Compound & Space group & Case & Method & Remark & Result & expt. \\
\hline
AgZn2MnS4 & I-42m & - & PBEsol & - & density of states within about 0.4 eV of the Fermi level 0.281 states/eV per atom; spin polarisation near the Fermi level 99.27 %; largest spin moment on one atom 3.544 μB & - \\
BaPtAuAs2 & No. 129 & neutral N_i, simulation box of 30 atoms & PBEsol & - & density of states within about 0.4 eV of the Fermi level 0.339 states/eV per atom & - \\
Pb4Sn3S6Se & Cm & neutral Pb vacancy (site 4 of 4), 42-atom cell, from the pure elements & SCAN & doubtful: it includes the strain energy of another functional's geometry & formation energy 1.26 eV & - \\
ZrCuGa & No. 187 & Hf_Zr (site 1 of 2), 1 out of 12 & BEEF-vdW & - & substitution energy 0.19 eV & - \\
Ba2CuSi2O7 & P-421m & N substituting for O (site 1 of 3), 1 in 28 & r2SCAN & - & lattice constant a 8.337 Å; lattice constant c 5.303 Å; mean distance from the doped site to its 2 nearest neighbours 1.725 Å; change in volume per atom 0.543 % & - \\
24R-carborundum & No. 160 & Pd_Si (site 6 of 8), 3.12% Pd substitution & HSE06 & doubtful: the step to a band edge, which was taken from another method's bands, may not hold here & theoretical gap between filled and empty levels 0.440 eV & - \\
Hf4RhCu & No. 123 & neutral Rh_Hf (next to 9 Hf and 4 Rh), relative to the pure elements, supercell of 24 atoms & r2SCAN & - & formation energy 0.24 eV & - \\
Co2FeAl & No. 225 & W_Al, 1 out of 8 & r2SCAN & - & substitution energy 1.47 eV & - \\
CrRh2 & I4/mmm & - & r2SCAN & - & formation energy 0.01 eV per atom & - \\
double perovskite Ba2YOsO6 & - & - & r2SCAN & not the ground state & lattice constant a 8.376 Å; density 7.344 g/cm³; mean distance to the nearest neighbour 2.192 Å; shortest distance between two atoms 1.967 Å & a = 8.344 Å (cubic ordered double perovskite, 3.5 K, neutron powder diffraction) \\
MgHfNi4 & No. 216 & neutral V_Mg, relative to the pure elements, supercell of 24 atoms & LDA & doubtful: it includes the strain energy of another functional's geometry & formation energy 2.07 eV & - \\
O3-NaCoO2 & R-3m & (11-20) surface, 4.3 Å film & PBEsol & - & largest spin moment on one atom 1.730 μB & - \\
MgZrPdCu & F-43m & - & LDA & - & density of states within about 0.2 eV of the Fermi level 0.825 states/eV per atom; mean Fermi velocity 3.822 10⁵ m/s & - \\
PdSn2 & No. 225 & - & PBEsol+DMFT & - & largest lasting moment of a d shell in the paramagnet 0.012 μB; largest instantaneous moment of a d shell 0.711 μB & - \\
ordered PbS0.75Se0.25 & No. 10 & neutral V_Se, relative to the pure elements, supercell of 32 atoms & rVV10 & - & formation energy 2.11 eV & - \\
Pt4CuAl7 & No. 160 & neutral V_Pt (site 3 of 4), relative to the pure elements, supercell of 48 atoms & r2SCAN & - & formation energy 3.57 eV & - \\
FeRhS4 & No. 14 & (010) surface plane, 11.0-Å-thick slab & PBEsol & - & theoretical band gap 0.00 eV & - \\
MgAgCu2 & No. 139 & (100) surface plane, 3.8-Å-thick slab & PBEsol & - & density of states within about 0.2 eV of the Fermi level 0.419 states/eV per atom & - \\
GaAlO3 & No. 8 & neutral V_Al (site 3 of 3), simulation box of 30 atoms & LDA & - & net spin moment of the cell 3 μB; largest spin moment on one atom 0.355 μB & - \\
Ge2PtS2Te2 & C2/m & sheet, 1 layer & rVV10 & - & cleavage energy 0.45 J/m² & - \\
Ru3CuAl2 & P-3m1 & (11-20) surface, 8.4 Å film & r2SCAN & - & density of states within about 0.2 eV of the Fermi level 1.023 states/eV per atom & - \\
Au3Cu & No. 59 & (100) surface plane, 11.6-Å-thick slab & EAM (force field) & - & surface energy 1.06 J/m² & - \\
Nb6RhAu & Pm-3 & Hf substituting for Nb, 1 in 24 & PBEsol & - & density of states within about 0.4 eV of the Fermi level 0.983 states/eV per atom & - \\
Ni5Si & No. 59 & (001) surface plane, 9.8-Å-thick slab & HSE03 & doubtful: the cells may be in different spin or electronic states, so their differences needn't come from the stated change & magnetic moment 0.59 μB per atom & - \\
ordered In0.125Ga0.75Al0.125N & No. 216 & neutral Al_Ga, simulation box of 32 atoms & PBEsol & - & theoretical widest gap near the Fermi level 1.521 eV; theoretical gap between filled and empty levels 1.521 eV & - \\
Zr2RhNiCu2In2 & No. 115 & neutral V_Rh, simulation box of 32 atoms & PBEsol & - & density of states within about 0.4 eV of the Fermi level 0.566 states/eV per atom & - \\
In3P2As & No. 31 & (100) surface plane, 8.4-Å-thick slab & r2SCAN & - & theoretical band gap 1.47 eV & - \\
ordered Mg0.75Zn0.25Au & No. 123 & (110) surface plane, 4.6-Å-thick slab & r2SCAN & - & surface energy 0.88 J/m² & - \\
ordered InAs0.25Sb0.75 & No. 6 & neutral V_As, relative to the pure elements, supercell of 32 atoms & r2SCAN+SOC & doubtful: it includes the strain energy of another functional's geometry & formation energy 2.74 eV & - \\
BeCuGaSe3 & No. 8 & - & HSE06 & - & shortest distance between two atoms 2.193 Å & - \\
SrLa5Ag6 & No. 65 & (010) surface plane, 8.0-Å-thick slab & PBEsol & - & density of states within about 0.2 eV of the Fermi level 1.146 states/eV per atom & - \\
delta-Pd2Al3 & No. 164 & Cr_Al (6-fold site), 1 out of 27 & r2SCAN & - & density of states within about 0.4 eV of the Fermi level 0.262 states/eV per atom; spin polarisation near the Fermi level 12.36 %; net spin moment of the cell 4.239 μB; largest spin moment on one atom 3.707 μB & - \\